Q: What does r²SCAN give for PtS in P42/mmc (temperature: 300)?
A: The c-axis lattice thermal conductivity at room temperature from the Boltzmann transport equation with r2SCAN is 73.17 W/m-K and the increase in κL from natural abundance to isotopically pure at room temperature in r2SCAN is 5.0 %.

Task: estimate the r²SCAN+rVV10 result for orthorhombic Li3Mg2Cu3Ge2Si in Imm2.
Answer: optical transmission window width above the lowest-energy plasmon 0.00 eV, hyperbolic bandwidth 0.00 eV, chroma 26, CIELAB lightness 56, CIELAB a* -7 and b* -25

Task: estimate the r²SCAN result for monoclinic CsSi8H in P21/m.
Answer: magnetic moment per atom 0.00 μB/atom

Task: estimate the HSE06 result for hexagonal hafnium disulfide (HfS2) in P63/mmc.
Answer: calculated minimum direct band gap 1.83 eV

Task: estimate the r²SCAN result for L10 PtHg.
Answer: mean atomic volume 17.6 A^3/atom
Experiment gives it a volume of 16.88 Å³/atom (diffraction).

Task: estimate the a model fitted to full electron-phonon transport (PBEsol, on bands fitted to HSE06's) result for GeBr4 in P-43m (carriers: electrons).
Answer: optimal orientation-averaged n-type S²σ from a model fitted to full e-ph matrix elements 4.3 μW/(cm K²)

Task: estimate the Boltzmann equation in PET-MAD, on a structure that the potential relaxed and DFT didn't result for rhombohedral CoGa3O6 in R-3 (temperature: 300).
Answer: average κL at room temperature (MLIP, BTE) 9.95 W/m-K, largest principal value of the lattice thermal conductivity tensor at room temperature (machine learning interatomic potential, phonon BTE) 10.58 W/m-K, Boltzmann-transport lattice thermal conductivity κl along the poorest-conducting direction at room temperature from a machine-learned force field 8.70 W/m-K, max/min LTC anisotropy at room temperature (MLIP-BTE) 1.22, average lattice thermal conductivity without isotope scattering at room temperature from the Boltzmann transport equation with a machine-learned interatomic potential 9.98 W/m-K and average phonon linewidth as a percentage of frequency at room temperature from a BTE calculation with a machine learning potential (MLP) 2.19 %

Q: What does HSE06 with spin-orbit coupling give for rhombohedral CdSn2GeSe4 in R3m?
A: The Eg,dir − Eg (HSE06+SOC) is 0.22 eV and the HSE06 energy gap without minus with spin-orbit interaction is 0.06 eV.

Task: estimate the r²SCAN result for a (311)-oriented surface of cubic BaCaIr4 in F-43m.
Answer: surface energy per unit area 1.23 J/m²

Task: estimate the r²SCAN result for orthorhombic La3InPo6 in Cmc21 (temperature: 300).
Answer: c-axis lattice thermal conductivity at room temperature from the Boltzmann transport equation with r2SCAN 0.97 W/m-K

Task: estimate the HSE06 result for monoclinic NaCaTi2W2Co4GeAs5 in Pm.
Answer: calculated band gap 0.91 eV

Q: What does r²SCAN give for trigonal Mg3Zr9C2N10 in P-3m1?
A: The hyperbolic bandwidth is 0.00 eV, the chroma is 33, the CIELAB lightness is 41, the CIELAB a* is 30, the b* is -12 and the plasma energy (minimum over polarisation directions) is 4.47 eV.

Q: What does Boltzmann equation in r²SCAN give for rosiaite-type calcium metaantimonate (temperature: 300)?
A: The κl,avg (300 K, phonon BTE, r2SCAN) is 13.15 W/m-K, the lattice thermal conductivity along the least conductive direction at room temperature (r2SCAN) is 6.10 W/m-K, the highest-to-lowest directional ratio of lattice thermal conductivity κl at room temperature obtained by solving the BTE with r2SCAN force constants is 2.73, the mean relative phonon linewidth at room temperature (BTE, r2SCAN) is 0.85 % and the off-diagonal fraction κOD/κL at room temperature (BTE, r2SCAN) is 1.65 %.

Task: estimate the Boltzmann transport with scattering in proportion to the density of states (r²SCAN's bands fitted to HSE06's, with spin-orbit coupling) result for tetragonal ZnInAlGeN4 in I-4 (temperature: 600, bands: hse06, doping: 21).
Answer: Seebeck coefficient at 600 K and a hole concentration of 10²¹ cm⁻³ with a scattering rate proportional to the density of states 71 uV/K

Q: What does r²SCAN give for a (11-21)-oriented surface of trigonal AgCu2Sc3Se6 in P31m?
A: The surface energy per unit area is 0.42 J/m².

Task: estimate the r²SCAN result for monoclinic LiMn3Ge2Te6 in C2/m.
Answer: bulk modulus 48 GPa